First-principles data

| compound | space group | case | functional | remark | result | experiment |
|---|---|---|---|---|---|---|
| cubic La3Cu3Bi4 | #220 | - | HSE06 | - | theoretical E_g (direct) 0.60 eV; D_calc 9.38 g/cc; decomposition energy (negative if stable) -32 meV per atom | - |
| trigonal Sr3Ca6Sn2GeS12 | #156 | - | HSE06 | - | theoretical E_g (direct) 1.47 eV | - |
| orthorhombic VWN2 | #57 | - | HSE06 | - | theoretical E_g (direct) 1.23 eV | - |
| zinc-blende aluminium nitride | - | - | HSE06 | - | theoretical E_g (direct) 5.55 eV | AlN (F-43m): smallest direct gap = 5.93 eV (film, spectroscopic ellipsometry) |
| Co4Ge3Sb6Te3 | R-3 | - | HSE06 | - | theoretical E_g (direct) 0.96 eV | - |
| cubic magnesium orthotellurate | #206 | - | HSE06 | - | theoretical E_g (direct) 4.19 eV | - |
| Li2ZnSnS4 | I-4 | - | HSE06 | - | theoretical E_g (direct) 3.35 eV | Li2ZnSnS4 (Pc): band gap = 2.87 eV (powder, diffuse reflectance) |
| Li2O2 | P-62m | - | HSE06 | - | theoretical E_g (direct) 5.15 eV | Li2O2 (P63/mmc): optical gap = 3.0 eV (powder, 295 K, UV/Vis diffuse reflectance) |
| cubic Li2AgSb | #216 | - | r²SCAN | - | theoretical E_g (direct) 0.66 eV | - |
| orthorhombic RhSiSe | #61 | - | HSE06 | - | theoretical E_g (direct) 1.32 eV | - |
| tetragonal LiAgGa2S4 | #82 | - | r2SCAN+rVV10 | - | theoretical E_g (direct) 2.58 eV | - |
| rhombohedral ordered GeSe0.5S0.5 | #160 | - | r2SCANh | - | theoretical E_g (direct) 2.52 eV; D_calc 3.86 g/cc; decomposition energy (negative if stable) 114 meV per atom | GeSe0.5S0.5 (alloy, Pnma): smallest direct gap = 1.38 eV (polarised absorption and photoreflectance) |
| WMo3Se2S6 | R3m | - | HSE06+D3 | - | theoretical E_g (direct) 1.23 eV; theoretical energy gap including spin-orbit interaction 0.97 eV; D_calc 6.62 g/cc; decomposition energy (negative if stable) 27 meV per atom | - |
| monoclinic ordered CdGeAs0.5P1.5 | #7 | - | HSE06 | - | theoretical E_g (direct) 1.52 eV | - |
| VMo3O11F | Pc | - | r²SCAN | - | theoretical E_g (direct) 2.04 eV | - |
| tetragonal Sn3As4 | #121 | - | HSE06 | - | theoretical E_g (direct) 0.59 eV | - |
| monoclinic Li4CdP2 | #9 | - | HSE06 | - | theoretical E_g (direct) 1.78 eV | - |
| trigonal Y3CNS | #156 | - | HSE06 | - | theoretical E_g (direct) 0.79 eV; D_calc 5.15 g/cc; decomposition energy (negative if stable) 57 meV per atom | - |
| tetragonal zinc monoselenide | #136 | - | HSE06 | - | theoretical E_g (direct) 2.61 eV | ZnSe (F-43m): band gap = 2.58 eV (298 K, direct) |
| rhombohedral (PH4)Br·3HF | #146 | - | HSE06 | - | theoretical E_g (direct) 6.45 eV; theoretical energy gap including spin-orbit interaction 6.11 eV | - |
| elpasolite Cs2NaLaF6 | - | - | r²SCAN | - | theoretical E_g (direct) 7.67 eV | - |
| monoclinic yttrium orthoniobate | - | - | HSE06 | - | theoretical E_g (direct) 5.38 eV; theoretical energy gap including spin-orbit interaction 5.22 eV | band gap = 4.55 eV (monoclinic fergusonite, powder, UV-vis diffuse reflectance), optical gap = 4.3 eV (luminescence excitation spectrum) |
| C3H5NS2 | P-1 | - | HSE06 | - | theoretical E_g (direct) 3.82 eV | - |
| ZrTaSiBO8 | I-4m2 | - | r²SCAN | - | theoretical E_g (direct) 3.94 eV | - |
| cubic HgSe2 | #205 | - | HSE06 | - | theoretical E_g (direct) 0.23 eV; theoretical energy gap including spin-orbit interaction 0.11 eV | - |
| rhombohedral InPaO3 | #160 | spin-unpolarized | HSE06 | - | theoretical E_g (direct) 3.21 eV; D_calc 7.89 g/cc | - |
| orthorhombic lutetium orthoborate | #74 | - | PBE0 | - | theoretical E_g (direct) 5.23 eV; D_calc 6.97 g/cc; decomposition energy (negative if stable) 401 meV per atom | LuBO3 (phase not stated): density = 6.9 g/cm³ |
| orthorhombic Ca2Ga2O5 | #61 | - | HSE06 | - | theoretical E_g (direct) 4.91 eV; D_calc 4.32 g/cc; decomposition energy (negative if stable) 13 meV per atom | - |
| rhombohedral TlPbZrNbO6 | #160 | - | HSE06 | - | theoretical E_g (direct) 3.25 eV; D_calc 8.16 g/cc; decomposition energy (negative if stable) 65 meV per atom | - |
| BiSbOSe2 | C2/m | - | HSE06+D3 | - | theoretical E_g (direct) 1.31 eV; theoretical energy gap including spin-orbit interaction 0.94 eV; D_calc 7.31 g/cc; decomposition energy (negative if stable) 14 meV per atom | - |
| orthorhombic SrPbNdCoTi2O9 | #46 | - | HSE06 | 4f levels left out | theoretical E_g (direct) 2.82 eV; theoretical energy gap including spin-orbit interaction 2.45 eV | - |
| copper metaborate CuB2O4 | - | - | HSE06 | - | theoretical E_g (direct) 3.76 eV | optical gap = 4.0 eV (roughly, the edge of charge-transfer absorption, at an unstated temperature) |